Simulation summary

Compound	Symmetry	Case	Method	Volume [Å³ per atom]	measured
SnMoTe4	P2/m, No. 10	-	r²SCAN+rVV10	29.0	-
KLiNb2O6	R3m, No. 160	-	DFT-PBE	17.1	-
Mn6IrNiN2	P4/mmm, No. 123	-	DFT (LDA)	9.8	-
InGaPAs	R3m	-	DFT-PBE	25.2	-
In4PAs2Sb	Amm2, No. 38	-	vdW-DF2	33.8	-
Co3NiSi8	Cmmm, No. 65	-	GFN1-xTB (tight binding)	13.9	-
antifluorite Li2Se	Fm-3m	-	PBE+D3(BJ)	16.7	volume 18.05 Å³/atom (diffraction)
ZrMoN2	P-3m1, No. 164	-	MACE-MPA-0 (machine-learned potential)	11.4	-
ZrWMo2N4	P-3m1, No. 164	(0001)-plane biaxial strain: -1.2%	PET-OMat-S (machine-learned potential)	10.4	-
3C-silicon carbide	-	-	revPBE+SOC	10.6	volume 10.35 Å³/atom (diffraction)
Pt3PdGe2Si2	Pm, No. 6	-0.8% [100] uniaxial strain	DFT-PBEsol	15.4	-
InGaZnO4	R3m	+0.8% biaxial strain in the (0001) plane	PET-OMAD-S (machine-learned potential)	11.8	-